DFT results

Experiment gives As2Se3 (P21/c) a formation enthalpy of -85.9 kJ/mol (at 298 K, by fluorine combustion calorimetry). When As₂Se₃ in R3̄m is calculated with rev-vdW-DF2, the formation energy per atom is -0.12 eV per atom.

We ran r2SCAN+D4 on C₂Cl₂N₂S₂Ti in P2₁/c and found that its formation energy per atom is -0.59 eV per atom.

We ran r2SCAN+rVV10 on BeK₂P₂Rb₂ in R3̄m and found that its formation energy per atom is -0.50 eV per atom.

When AlMgRh₂ in Fm3̄m is calculated with r²SCAN, the formation energy per atom is -0.89 eV per atom.

When LiMgPdSn-type CoFeMnSi is calculated with r²SCAN, the formation energy per atom is -0.31 eV per atom.

When LiPt2Al in P4/mmm is calculated with r²SCAN, the formation energy per atom is -0.96 eV per atom.

Experiment gives Na4O4Si (P-1) a formation enthalpy of -490.3 kcal/mol (single crystal, 298 K). We ran r²SCAN on Na₄O₄Si in P1̄ and found that its formation energy per atom is -2.28 eV per atom.

When MgNi3Be2 in P4/mmm is calculated with r²SCAN, the formation energy per atom is -0.31 eV per atom.